Simulation summary

r²SCAN, against HSE06's band edges run on La₃TaS₇ (lanthanum tantalum sulfide) [#173], Ca incorporated on the La sublattice (Ca_La) finished: defect's donor level, below the conduction-band bottom = 1.80 eV, defect's acceptor level, above the valence-band top = 0.60 eV, defect's deepest level, from the nearer band edge = 0.60 eV, peak energy of the acceptor's emission = 1.52 eV, defect's classical barrier to capture = 1.28 eV
DFT-HSE06 run on RbAgGeF6 [P63mc] finished: formation energy = -2.40 eV/atom
DFT-r2SCAN run on Na₂Ca₃Al₂F₁₄ (sodium calcium aluminum fluoride) [#199] finished: shear modulus = 29 GPa, Young's modulus = 76 GPa
DFT-PBEsol run on omega-phase Ti finished: density = 4.83 g/cm³, energy above competing phases = 0 meV/atom, states at Fermi level = 0.91 per eV per atom; vs expt.: Ti (hex, P63/mmc): density 4.51 g/cm³
r²SCAN+rVV10 run on Hg₈GaGe₂AsTe₁₆ [#81], (001) face finished: surface energy = 0.30 J/m2
DFT-r2SCAN run on TaAu2 [Cmcm], (001) surface finished: work function = 4.91 eV
DFT-PBEsol run on CaRh₃Ga₂ intermetallic [#191], (213̄1) face finished: work function = 4.26 eV
r²SCAN+rVV10 run on BiSbSe₃ [#160] finished: computed least direct gap = 0.39 eV
DFT-r2SCAN run on Ga4As3N [P-43m], neutral N vacancy, N-rich finished: formation energy = 1.85 eV
DFT-r2SCAN run on CsLiTi₂Ir₁₁Sb₂ [#123] finished: density = 14.06 g/cm³, energy above competing phases = 76 meV/atom, cohesive energy = 6.05 eV/atom, states at Fermi level = 0.65 per eV per atom
DFT-HSE06 run on Fe₂Ga₂S₅ (iron gallium sulfide) [#164] finished: computed band gap = 1.86 eV
RPA on RPBE's orbitals, for r²SCAN's lowest face run on cubic perovskite BaSnO₃ finished: surface energy by the RPA = 1.34 J/m²
r²SCAN+rVV10, averaged at 300 K run on AlGeAsO₆ [#7] finished: mean hole mass = 2.89 mₑ
DFT-r2SCAN run on Mn₂GeO₆ [#51] finished: largest atomic moment = 2.42 μB, magnetisation = 0.00 T, lead of parallel spins over the best other order = -49 meV per magnetic atom
r²SCAN+rVV10 run on CsYAc₂Sb₂Te₂ [#166] finished: shear modulus = 22 GPa, Young's modulus = 56 GPa
r²SCAN+U run on Ni17Rh2O20 [P-1], (11-6) surface, on: anion finished: adsorption energy of H on an anion = -0.76 eV
r²SCAN+U run on Ni₂SiO₄ [#62] finished: volume = 10.2 Å³/atom; vs expt.: volume 10.11 Å³/atom (diffraction)
DFT-r2SCAN run on WReSi₄ (tungsten rhenium silicide) [#65] finished: density = 10.10 g/cm³, energy above competing phases = 91 meV/atom, cohesive energy = 5.95 eV/atom, states at Fermi level = 0.25 per eV per atom
DFT-r2SCAN run on InTiS₂ (indium titanium sulfide) [#166] finished: shear modulus = 22 GPa, Young's modulus = 58 GPa
r²SCAN+rVV10 run on Y2Zr5O12S [P21/m] finished: bulk modulus = 162 GPa
r²SCAN+rVV10 run on Nb₃SeS₄ [#156] (remark: the magnetic order is undecided) finished: largest atomic moment = 0.45 μB, magnetisation = 0.09 T, size of the spin polarisation at Fermi level = 56 %, lead of parallel spins over the best other order = 0.0 meV per magnetic atom
r²SCAN+rVV10 run on HoGeTe3 [R-3] finished: density = 6.20 g/cm³, energy above competing phases = 1 meV/atom
DFT-r2SCAN run on Ba₉BiV₅O₂₄ (barium bismuth vanadium oxide) [#8] finished: computed band gap = 2.88 eV
DFT-r2SCAN run on LiMgInTeO6 [R3] finished: volume = 11.0 Å³/atom